Simulation summary

Compound & Symmetry & observed & Method & Remark & Cell volume per atom [A^3/atom] \\
\hline
hausmannite (manganomanganic oxide) & - & volume = 11.21 Å³/atom (diffraction) & r²SCAN+rVV10 & - & 11.0 \\
lillianite Pb₃Bi₂S₆ & - & volume = 25.89 Å³/atom (diffraction) & HSE06 & it relaxed far from the starting structure & 26.2 \\
Na3AlF6 & P21/c & volume = 11.79 Å³/atom (295 K, diffraction) & revTPSS & - & 12.1 \\
awaruite (FeNi₃) & - & volume = 11.14 Å³/atom (diffraction) & HSE06 & - & 11.2 \\
ottemannite ditin trisulfide & - & volume = 23.34 Å³/atom (diffraction) & MACE-MPA-0 (a learned potential that was trained on PBE), at its own relaxed structure and not DFT's & - & 25.3 \\
alpha-zirconium & P6₃/mmc, hexagonal & volume = 23.28 Å³/atom (diffraction) & OFR2 & - & 23.4 \\
zinc-blende beryllium selenide & - & - & optB86b-vdW & - & 17.2 \\
tolbachite (copper dichloride) & - & volume = 21.92 Å³/atom (diffraction) & r²SCAN+rVV10 & - & 21.2 \\